r2SCAN+rVV10 gives C₁₆H₁₄Cl₂O₃ (P2₁, No. 4) a volume of 9.6 Å³/atom.
r2SCAN meta-GGA gives Co₂Hf₂Ir (P4/mbm, No. 127) a volume of 15.1 Å³/atom.
r2SCAN+U gives AgCl₆Cu₂Ni (R-3, No. 148) a volume of 21.1 Å³/atom.
Experiment gives NbON (P21/c) a volume of 10.65 Å³/atom (diffraction). r2SCAN meta-GGA gives baddeleyite-type NbON (P21/c) a volume of 10.7 Å³/atom.
r2SCAN meta-GGA predicts that As₄AuLa₂Rh₃ (P-4m2, No. 115) has a volume of 19.3 Å³/atom.
r2SCAN meta-GGA gives AgSc₆Zn₅ (Cmmm, No. 65) a volume of 18.7 Å³/atom.
r2SCAN meta-GGA gives HfSnSb (P4/nmm) a volume of 23.6 Å³/atom.
r2SCAN+rVV10 gives Be₂Cl₆KRb (C2/c, No. 15) a volume of 28.4 Å³/atom.
r2SCAN meta-GGA predicts that Cu₂GdHoO₂S₂ (P4mm, No. 99) has a volume of 15.2 Å³/atom.
r2SCAN meta-GGA gives CrCu₇ (Fm-3m, No. 225) a volume of 12.0 Å³/atom.
r2SCAN meta-GGA gives AgAu₄Mg₂Sr (R-3m, No. 166) a volume of 21.4 Å³/atom.
r2SCAN+U predicts that CrO₄Rh (P2₁/c, No. 14) has a volume of 10.0 Å³/atom.
r2SCAN meta-GGA predicts that NaO₆VW (Cm, No. 8) has a volume of 12.8 Å³/atom.
r2SCAN meta-GGA predicts that As₃PS₄Sc₈ (R-3m, No. 166) has a volume of 18.9 Å³/atom.
r2SCAN meta-GGA gives La3Mg2Pt3In (Amm2) a volume of 23.7 Å³/atom.
r2SCAN meta-GGA gives Ca₂Rh₁₂Si₇ (P-3, No. 147) a volume of 14.8 Å³/atom.